Calculations on VPd2 in Immm (+2% biaxial strain in the (010) plane) with MEAM (force field) yield a V/N of 14.6 Å³ per atom. As measured, unstrained VPd2 (Immm) has a volume of 14.18 Å³/atom (diffraction).

Calculations on CuFeBr₂I₂ in P1 (under biaxial strain of +2% in the (001) plane, other dimensions fixed) with hybrid DFT (HSE06) yield an average nearest-neighbor distance ⟨dNN⟩ of 2.453 angstrom, a minimum distance from Cu to its nearest neighbors of 2.501 angstrom and a longest center-to-vertex distance in the Cu coordination polyhedron of 2.613 angstrom.

Calculations on CoRuP₂ in P2₁/m with PET-OMat-S (machine-learned potential) yield a ΔEf of -0.56 eV/atom.

Calculations on Ag4AuSnSb2 in P-4m2 with hybrid DFT (HSE06) yield a calculated bandgap energy of 0.00 eV.

Calculations on TiVCr₂N₄ in Pmmm (at 2 GPa) with DFT (r2SCAN) yield a V/N of 9.1 Å³ per atom.

With r2SCAN+SOC, we obtain for Ga₃AlBSb₅ in R3m (ε_biax = +3% in the (0001) plane) a V/N of 28.1 Å³ per atom.

With rVV10, we obtain for C₁₆H₂₄I₄CuN₂ in C2 a V/N of 12.2 Å³ per atom.

Calculations on Al3Y3AgCuZn in P-6 with DFT-PBEsol yield a ΔEf of -0.49 eV/atom.

With DFT (r2SCAN), we obtain for Fe₂Pt in C2/m (at 9 GPa) a total magnetic moment per atom of 2.01 μB/atom.

With SevenNet-0 (machine-learned potential), we obtain for CaAg in Pm3̄m a bulk modulus B of 39 GPa.

Calculations on Mg₆SnAl in P4/mmm with DFT-PBEsol yield a density of states within about 0.2 eV of the Fermi energy of 0.423 states/eV per atom, an arithmetic mean of the Voigt and Reuss shear moduli of 23.06 GPa, an E_VRH of 59.36 GPa, a single-crystal elastic constant C11 of 78.12 GPa, a single-crystal elastic constant C12 of 27.28 GPa and a single-crystal elastic constant C13 of 31.44 GPa.

Calculations on C₄H₈N₂O₄ in C2/m (shear strain of +2.4% between the [100] and [010] directions) with PET-MAD-S 1.6+D3(BJ) (machine-learned potential) yield a strain energy per atom of 0.205 meV per atom and a shearing stress of 0.294 GPa.

With N12, we obtain for Ga₂Al₄N₃As₃ in Cm (remark: doubtful: it includes the strain energy of another functional's geometry) a ΔEf of -0.29 eV/atom.

With PBEsol+D3, we obtain for Mg6SSeTe4 in P3m1 (+2.25% shear strain between [0001] and [11-20]) a direction-averaged hole mass mh (harmonic mean) of 0.552 m0.

With DFT-PBEsol, we obtain for ordered AlSe₀.₂S₀.₈ in Immm a calculated bandgap energy of 0.00 eV.

Calculations on CuSnSb₂ in I4̄2d with hybrid DFT (HSE06) yield a density of states within about 0.2 eV of the Fermi energy of 0.464 states/eV per atom.

With PET-MAD-S 1.6+D3(BJ) (machine-learned potential), we obtain for CH3N3O2S in P-1 (at 1.5 GPa) (remark: without LO-TO splitting) a highest-frequency Γ mode without LO–TO splitting of 3194 cm-1.

With vdW-DF3-opt2, we obtain for CaAuGa₃ in I4mm a V/N of 19.9 Å³ per atom.

Calculations on Ag₆ZnGa in P6̄m2 (at 3 GPa) with DFT (r2SCAN) (remark: doubtful: the k-mesh, or the interpolation on it, may be too coarse) yield a density of states within about 0.2 eV of the Fermi energy of 0.276 states/eV per atom.

With DFT-PBEsol, we obtain for RuNi₆Cu₅ in Immm a calculated density of 9.681 g/cm3, an average nearest-neighbor distance ⟨dNN⟩ of 2.475 angstrom, a cell length a of 3.534 angstrom, a length of lattice vector b of 7.023 angstrom, a unit cell dimension c of 10.66 angstrom and a mean bond length between the Ru site and its 12 nearest neighbours of 2.502 angstrom.

Calculations on Nb₃Ru₄In in R3̄m with DFT-PBEsol yield a single-crystal elastic constant C33 of 353.2 GPa, a single-crystal elastic constant C44 of 25.68 GPa, a Poisson's ratio (Hill) of 0.424, a polycrystalline longitudinal sound velocity of 5.168 km/s, a vt (polycrystal) of 1.881 km/s and a Debye characteristic temperature from elastic data of 254.6 K.

Calculations on TaIrCoZn in F4̄3m with DFT-PBEsol yield a calculated density of 14.96 g/cm3, an average nearest-neighbor distance ⟨dNN⟩ of 2.618 angstrom, a cell length a of 6.045 angstrom and a mean bond length between the Ir site and its 8 nearest neighbours of 2.618 angstrom.

With LC-ωPBE, we obtain for Zn₂Sn₂As₃P in C2 a calculated bandgap energy of 5.56 eV.

With PET-MAD-S 1.6 (machine-learned potential), we obtain for Pd₉AgBi₂ in P4/mmm (at 6 GPa) a V/N of 16.0 Å³ per atom.